First-principles data

[LAK] Mo2SeTe3 (space group P3m1) (remark: doubtful: it includes the strain energy of another functional's geometry): heat of formation = -0.26 eV per atom
[LDA] WSnSe4 (space group Pmn21), at 2 GPa: D(E) averaged from about 0.4 eV below to about 0.4 eV above EF = 0.432 states/eV per atom
[PBE+D4] In2GaAl3N6 (space group Cm), (001) biaxial strain, ε∥ = -3.6%, ε⊥ = 0: computed bandgap = 1.73 eV
[GGA-PBE] BaSrNI (space group R3m): elastic stiffness coefficient c33 = 73.41 GPa, elastic stiffness coefficient c44 = 18.96 GPa, νH = 0.277, polycrystalline longitudinal sound velocity = 3.581 km s⁻¹, polycrystalline transverse sound velocity = 1.987 km s⁻¹, Debye characteristic temperature from elastic data = 211.0 K
[GGA-PBEsol] HfSnSe4 (space group P-4m2), at 0.5 GPa: D(E) averaged from about 0.2 eV below to about 0.2 eV above EF = 0.201 states/eV per atom
[r²SCAN] CaZn2Cu3 (space group Cmmm), uniaxial [100] strain of -1.5%: atomic volume = 15.6 A^3/atom
[CHGNet 0.3.0 (machine-learned potential)] Ti3C2Si MAX phase, biaxial ε∥ = +3%, (0001) plane: atomic volume = 12.4 A^3/atom; vs observed: unstrained Ti3C2Si (P63/mmc): volume 12.06 Å³/atom (diffraction)
[vdW-DF-cx] HfTa2Nb2N5 (space group R-3m): D(E) averaged from about 0.2 eV below to about 0.2 eV above EF = 0.414 states/eV per atom